Simulation summary

TPSS gives MgHgZn6S8 in P3m1, no. 156 a hole effective mass mh* harmonically averaged over directions of 0.555 m_0.

DFT (PBEsol) gives GaAlN2 in Pm a hole effective mass mh* harmonically averaged over directions of 0.630 m_0.

GLLB-SC gives an atomically thin sheet of NbWReS6 (+3.6% equibiaxial in-plane strain) a hole effective mass mh* harmonically averaged over directions of 1.764 m_0.

DFT (PBE) gives zinc silicon nitride in R3m, no. 160 a hole effective mass mh* harmonically averaged over directions of 0.590 m_0.

rev-vdW-DF2 gives SnGeS4 in P-3m1, no. 164 (under +1.12% shear between [11-20] and [0001]) (remark: doubtful) a hole effective mass mh* harmonically averaged over directions of 0.971 m_0.

mBJ gives lithium bismuthate in C2/c, no. 15 (remark: doubtful) a hole effective mass mh* harmonically averaged over directions of 2.866 m_0.

DFT (PBE) gives Sr2TiHfO6 in P4/mmm, no. 123 (remark: doubtful) a hole effective mass mh* harmonically averaged over directions of 1.374 m_0.

DFT (PBE) predicts that lead nickel tungstate in I4/m, no. 87 (remark: doubtful) has a hole effective mass mh* harmonically averaged over directions of 2.504 m_0.

In the lab, unstrained SiC (6H, P63mc) shows a hole mass of 1 m_e (single overall value). GFN1-xTB (tight binding) gives moissanite-6H (carborundum) ((0001) in-plane biaxial strain of -1%) a hole effective mass mh* harmonically averaged over directions of 1.020 m_0, an E_strain of 3.534 meV atom⁻¹ and a direction-averaged in-plane stress σip (positive for tension) of -5.091 GPa.

DFT (PBEsol) gives Al5Sb4Bi in I-4m2, no. 119 a hole effective mass mh* harmonically averaged over directions of 0.124 m_0.

DFT (PBEsol) gives hafnium orthosilicate in F-43m, no. 216 (remark: doubtful) a hole effective mass mh* harmonically averaged over directions of 1.944 m_0.

r2SCAN meta-GGA predicts that Rb2CaH4 in I4/mmm, no. 139 (-3% biaxial strain parallel to (110), zero out-of-plane strain) has a hole effective mass mh* harmonically averaged over directions of 1.471 m_0, an E_strain of 6.584 meV atom⁻¹ and a direction-averaged in-plane stress σip (positive for tension) of -1.645 GPa.

DFT (PBEsol) gives AgCuO in Cmcm, no. 63 ((100) in-plane biaxial strain of +3%) a hole effective mass mh* harmonically averaged over directions of 0.864 m_0, an E_strain of 5.341 meV atom⁻¹ and a direction-averaged in-plane stress σip (positive for tension) of 2.136 GPa.

DFT (PBE) predicts that GaAlPSb in I212121, no. 24 has a hole effective mass mh* harmonically averaged over directions of 0.145 m_0, a shear modulus (VRH average) of 36.55 GPa and an E_VRH of 91.10 GPa.

DFT-LDA predicts that BiSbSTe2 in R3m, no. 160 (remark: doubtful: the gap is so narrow that the bands may be inverted) has a hole effective mass mh* harmonically averaged over directions of 0.357 m_0.

GLLB-SC predicts that Zn2SeTe in P3m1 has a hole effective mass mh* harmonically averaged over directions of 0.242 m_0.

DFT-LDA gives Zn6SeSTe4 in P3, no. 143 a hole effective mass mh* harmonically averaged over directions of 0.233 m_0.

GLLB-SC gives Cs2RbYCl6 in Fm-3m (remark: doubtful) a hole effective mass mh* harmonically averaged over directions of 3.800 m_0.

In the lab, ZrSiO4 (zircon, I41/amd) shows a shear modulus of 98.5 GPa (293 K, resonant ultrasound spectroscopy) and a Young's modulus of 165 GPa (ceramic, 298 K). DFT (PBE) gives zirconium orthosilicate in Cmmm, no. 65 a hole effective mass mh* harmonically averaged over directions of 1.810 m_0, a shear modulus (VRH average) of 120.6 GPa and an E_VRH of 308.1 GPa.

GFN1-xTB (tight binding) predicts that MoW3S8 in Imm2, no. 44 ((010) in-plane biaxial strain of -2%) (remark: doubtful) has a hole effective mass mh* harmonically averaged over directions of 0.821 m_0.

DFT (PBE) gives CaMgF4 in Cmc21, no. 36 (P = 4 GPa) (remark: doubtful) a hole effective mass mh* harmonically averaged over directions of 5.411 m_0.

DFT (PBEsol) gives In2Si2O7 in C2/m (at 5 GPa) (remark: doubtful) a hole effective mass mh* harmonically averaged over directions of 1.916 m_0.

AM05 predicts that Al2SnO5 in Cmcm, no. 63 (remark: doubtful) has a hole effective mass mh* harmonically averaged over directions of 1.633 m_0.

r2SCAN meta-GGA predicts that Sc2InGaO6 in R3, no. 146 ([1-100] axis strained by +3%, remaining dimensions unchanged) (remark: doubtful) has a hole effective mass mh* harmonically averaged over directions of 2.049 m_0.